Simulation summary

Within r2SCAN+SOC, an Ag<sub>2</sub>Sn(100) slab (#139) (film thickness 3.6 Å) (remark: doubtful) is found to have a DOS within ~0.2 eV of E<sub>F</sub> of 0.587 states/eV per atom. Within TM, Mn2Co2Ni5 (C2/m) is found to have a magnetic moment of 1.51 μ_B/atom. Within r2SCAN-L, Y<sub>4</sub>Nb<sub>2</sub>Ir<sub>8</sub>GaSi<sub>5</sub> (#35) (distant dopant pair) is found to have a DOS within ~0.4 eV of E<sub>F</sub> of 0.569 states/eV per atom. Within r2SCAN, Lu2Si2O7 (C2/m) is found to have an average volume per atom of 12.6 Å^3/atom. As measured, it has a volume of 12.51 Å³/atom (293 K, diffraction). CoCu<sub>2</sub>Al<sub>2</sub> (#107) was studied in PBEsol+DMFT, where its largest long-lived d-shell local moment in the paramagnetic state equals 0.312 Bohr magnetons, its largest unscreened (instantaneous) d-shell local moment equals 1.383 Bohr magnetons and its m*/m<sub>band</sub> equals 1.387. Ru<sub>Nb</sub><sup>0</sup> in NbMnRu<sub>2</sub> (#123) (32-atom supercell) was studied in PBEsol (remark: doubtful), where its DOS within ~0.4 eV of E<sub>F</sub> equals 0.801 states/eV per atom, its spin polarization near E<sub>F</sub> equals 19.87 %, its cell spin magnetic moment equals 27.95 Bohr magnetons and its highest spin moment of any atom equals 3.283 Bohr magnetons. Bi<sub>2</sub>ScAlO<sub>6</sub> (#146) was studied in LDA (remark: doubtful: it includes the strain energy of another functional's geometry), where its mixing energy relative to BiAlO<sub>3</sub> and BiScO<sub>3</sub> in the R3c structure equals 3.384 meV per atom. Within MACE-MPA-0 (machine-learned potential), Ta<sub>Co</sub> in Heusler MnCo<sub>2</sub>Si (#225) (substituted fraction x = 1/16) is found to have a ΔE<sub>sub</sub> of 1.19 eV.